{"compound": "CuBiBr4", "space_group": "R-3m", "method": "r²SCAN", "mean atomic volume [A^3/atom]": 28.7}
{"compound": "hexagonal hafnium mononitride", "space_group": "P6₃mc, #186", "method": "PET-OMAD-S (machine-learned potential)", "mean atomic volume [A^3/atom]": 14.3, "experiment": "HfN (Fm-3m): volume = 11.53 Å³/atom (diffraction)"}
{"compound": "wurtzite cadmium(II) sulfide", "space_group": "P6₃mc, #186", "method": "Stillinger-Weber (force field)", "mean atomic volume [A^3/atom]": 24.8, "experiment": "volume = 25.12 Å³/atom (diffraction)"}
{"compound": "cubic In-Au-Bi compound In₂AuBi", "space_group": "F-43m, #216", "method": "GGA-PBE", "mean atomic volume [A^3/atom]": 26.0}
{"compound": "orthorhombic hafnium tungsten oxide HfWO₅", "space_group": "Pmn2₁, #31", "system": "(100) in-plane biaxial strain of -1%", "method": "GGA-PBE", "mean atomic volume [A^3/atom]": 14.3}
{"compound": "Sn2P", "space_group": "I41/amd", "system": "+0.75% biaxial strain in the (001) plane", "method": "PET-MAD-S 1.6 (machine-learned potential)", "mean atomic volume [A^3/atom]": 23.7}
{"compound": "c-zirconium oxide", "method": "r²SCAN", "mean atomic volume [A^3/atom]": 11.0, "experiment": "volume = 10.99 Å³/atom (diffraction)"}
{"compound": "zinc-blende boron nitride", "system": "pressurized to 4.5 GPa", "method": "GGA-PBE", "mean atomic volume [A^3/atom]": 5.9, "experiment": "BN (F-43m) at ambient pressure: volume = 5.91 Å³/atom (diffraction)"}
{"compound": "pyrite-type SnO2", "space_group": "Pa-3", "method": "rigid-ion Morse (force field)", "mean atomic volume [A^3/atom]": 11.1, "experiment": "SnO2 (P42/mnm): volume = 11.92 Å³/atom (diffraction)"}
{"compound": "trigonal ordered K₁.₅Na₀.₅CrO₄", "space_group": "P-3m1, #164", "method": "GGA-PBE", "mean atomic volume [A^3/atom]": 16.7, "experiment": "volume = 15.96 Å³/atom (diffraction)"}
{"compound": "L12 ScPt₃", "method": "GGA-PBEsol", "mean atomic volume [A^3/atom]": 15.4, "experiment": "volume = 15.50 Å³/atom (diffraction)"}
{"compound": "monoclinic ordered Sn₀.₅Si₀.₅O₂", "space_group": "P2₁/c, #14", "system": "[100] axis strained uniaxially by +2%", "method": "rigid-ion Morse (force field)", "mean atomic volume [A^3/atom]": 10.2}
{"compound": "tetragonal sodium lanthanum zirconium oxide NaLaZr₂O₆", "space_group": "I-42m, #121", "system": "(001) in-plane biaxial strain of +1%", "method": "PET-MAD-S 1.6+D3(BJ) (machine-learned potential)", "mean atomic volume [A^3/atom]": 13.6}
{"compound": "monoclinic potassium iron cobalt selenide K₂FeCoSe₄", "space_group": "C2, #5", "system": "(001) in-plane biaxial strain of -2.4%", "method": "MACE-MPA-0 (machine-learned potential)", "mean atomic volume [A^3/atom]": 26.0}
{"compound": "antifluorite dirubidium oxide", "method": "GGA-PBE", "mean atomic volume [A^3/atom]": 27.3, "experiment": "volume = 25.52 Å³/atom (diffraction)"}
{"compound": "cubic Ta-Al compound TaAl₂", "space_group": "Fm-3m, #225", "method": "PET-OMat-S (machine-learned potential)", "mean atomic volume [A^3/atom]": 20.6}
{"compound": "tetragonal Fe₅B₂Sn", "space_group": "I4/mcm, #140", "method": "r²SCAN", "remark": "doubtful", "mean atomic volume [A^3/atom]": 11.6}
{"compound": "rhombohedral V₂Zr₂C₃N", "space_group": "R-3m, #166", "method": "PET-MAD-S 1.6 (machine-learned potential)", "mean atomic volume [A^3/atom]": 10.9}
{"compound": "rhombohedral ordered Ge₀.₅Sn₀.₅S₀.₅Se₀.₅", "space_group": "R3m, #160", "method": "vdW-DF-cx", "mean atomic volume [A^3/atom]": 24.0}
{"compound": "orthorhombic chromium nickel oxide Cr₂Ni₃O₈", "space_group": "Cmce, #64", "method": "PBE+U", "mean atomic volume [A^3/atom]": 10.9}
{"compound": "tetragonal Mn-Fe-Pd compound MnFePd₆", "space_group": "P4/mmm, #123", "system": "(001) in-plane biaxial strain of +1.5%", "method": "PET-OMat-S (machine-learned potential)", "mean atomic volume [A^3/atom]": 15.0}
{"compound": "rhombohedral lead tin selenide Pb₄SnSe₅", "space_group": "R-3m, #166", "method": "GGA-PBEsol", "mean atomic volume [A^3/atom]": 29.2}
{"compound": "Ba2Hf2O5S", "space_group": "Pmmm", "system": "at 6 GPa", "method": "PET-OMat-S (machine-learned potential)", "mean atomic volume [A^3/atom]": 16.0}
{"compound": "monoclinic ordered Ga₀.₂₅Al₀.₇₅P₀.₇₅As₀.₂₅", "space_group": "Cm, #8", "system": "(001) in-plane biaxial strain of +1%", "method": "GFN1-xTB (tight binding)", "mean atomic volume [A^3/atom]": 21.9}